{"formula": "monoclinic NbTe2", "sg": "C2/m", "case": "+1.6% biaxial strain in the (001) plane, other dimensions held", "xc": "r2SCAN+D3(BJ)", "mean distance to the nearest neighbour [Å]": 2.749, "shortest distance from Te to its first shell of neighbours [Å]": 2.672, "longest distance from Te to its first shell of neighbours [Å]": 2.920}
{"formula": "TiVO4", "sg": "I-4m2", "case": "-1.5% biaxial strain in the (001) plane", "xc": "LDA", "strain normal to the (001) plane [%]": 2.898}
{"formula": "Ti2TaPd3Ge3", "sg": "Amm2", "xc": "PBEsol", "density of states within about 0.2 eV of the Fermi level [states/eV per atom]": 0.502}
{"formula": "L10 FePd", "sg": "P4/mmm", "xc": "PET-OMat-S (machine-learned potential)", "volume [Å³ per atom]": 13.0}
{"formula": "Al2SeS", "sg": "P-6m2", "xc": "r2SCAN+rVV10", "hole mass (harmonic mean over directions) [m_e]": 0.552}
{"formula": "Be2TaVB2", "sg": "P-6m2", "xc": "LDA", "theoretical band gap [eV]": 0.00}
{"formula": "Si2GeO6", "sg": "C2", "case": "(001) biaxial strain, ε = +3.6%", "xc": "SevenNet-0 (machine-learned potential)", "energy relative to the unstrained cell [meV/atom]": 7.414, "mean in-plane stress, positive in tension [GPa]": 2.285}
{"formula": "Ba2NiWSe6", "sg": "Fm-3m", "xc": "LDA", "density of states within about 0.2 eV of the Fermi level [states/eV per atom]": 0.692}
{"formula": "Ti3MoSi4", "sg": "Pmmm", "xc": "PBEsol", "volume [Å³ per atom]": 14.1}
{"formula": "AlB3N4", "sg": "P-6m2", "xc": "rVV10", "theoretical smallest direct gap [eV]": 3.514}
{"formula": "Ba3BPO3", "sg": "P63/mmc", "case": "(0001) biaxial strain, ε = +1%", "measured": "unstrained Ba3BPO3 (P63/mmc): a = 5.502, c = 13.506 Å (diffraction)", "xc": "PBEsol", "lattice constant a [Å]": 5.524, "lattice constant c [Å]": 13.24, "density [g/cm³]": 4.763, "mean distance to the nearest neighbour [Å]": 2.131, "shortest distance from Ba to its first shell of neighbours [Å]": 2.695, "longest distance from Ba to its first shell of neighbours [Å]": 2.769}
{"formula": "Ru3Rh", "sg": "Pm-3m", "xc": "PBEsol", "lattice constant a [Å]": 3.769, "density [g/cm³]": 12.59, "mean distance to the nearest neighbour [Å]": 2.665, "shortest distance from Ru to its first shell of neighbours [Å]": 2.665, "longest distance from Ru to its first shell of neighbours [Å]": 2.665}